{"formula": "Sn2KAsBr2(11-20) slab", "sg": "P-6m2, hexagonal", "case": "6.3 Å slab", "xc": "HSE06", "calculated energy gap [eV]": 0.6}
{"formula": "Li2TeO3", "sg": "C2/c", "xc": "HSE06@PBE", "calculated energy gap [eV]": 4.6}
{"formula": "ZnMg2O3(010) slab", "sg": "C2/m, monoclinic", "case": "13.6 Å slab", "xc": "HSE06@PBE", "calculated energy gap [eV]": 3.2}
{"formula": "PdSe2", "sg": "Pa-3", "case": "(001) surface, 6.2 Å film", "experiment": "bulk PdSe2 (Pbca): band gap 0.4 eV (powder, resistivity)", "xc": "optB86b-vdW", "calculated energy gap [eV]": 0.0}
{"formula": "FeNi(110) slab", "sg": "P4mm, tetragonal", "case": "7.1 Å slab", "xc": "PBE", "calculated energy gap [eV]": 0.0}
{"formula": "Pt2TiS2Se4", "sg": "Cm, monoclinic", "case": "two-dimensional structure, layer number N = 1", "xc": "r2SCAN+D3(BJ)", "calculated energy gap [eV]": 0.8}
{"formula": "SnPbCl4", "sg": "R-3m, rhombohedral", "xc": "optB88-vdW", "calculated energy gap [eV]": 3.0}
{"formula": "t-zirconia(100) slab", "case": "9.0 Å slab", "experiment": "bulk ZrO2 (tetragonal, P42/nmc): band gap 5.8 eV", "xc": "LDA", "calculated energy gap [eV]": 3.0}
{"formula": "CrOCl", "sg": "Pmmn", "experiment": "band gap 3.2 eV", "xc": "HSE06", "calculated energy gap [eV]": 3.3}
{"formula": "AlGaInAs3(010) slab", "sg": "Imm2, orthorhombic", "case": "6.2 Å slab", "xc": "HSE06@PBE", "calculated energy gap [eV]": 0.9}
{"formula": "Na3As-type sodium phosphide(0001) slab", "case": "8.8 Å slab", "xc": "HSE03", "calculated energy gap [eV]": 0.9}
{"formula": "Zn2CdMg2Te5", "sg": "Imm2, orthorhombic", "xc": "PBEsol", "calculated energy gap [eV]": 1.4}
{"formula": "Sb2STe2", "sg": "R3m, rhombohedral", "case": "two-dimensional structure, 2L", "xc": "PBE0@PBE", "calculated energy gap [eV]": 1.1}
{"formula": "AuZn", "sg": "P63/mmc", "case": "(10-10) surface, 6.8 Å film", "experiment": "bulk AuZn (CsCl type, Pm-3m): band gap 0 eV (a metal, no gap)", "xc": "PBEsol", "calculated energy gap [eV]": 0.0}
{"formula": "GaCo4Be2Ge", "sg": "R-3m, rhombohedral", "xc": "PBEsol", "calculated energy gap [eV]": 0.0}
{"formula": "Sc2InAlN4", "sg": "C2/m", "xc": "PBE", "calculated energy gap [eV]": 1.6}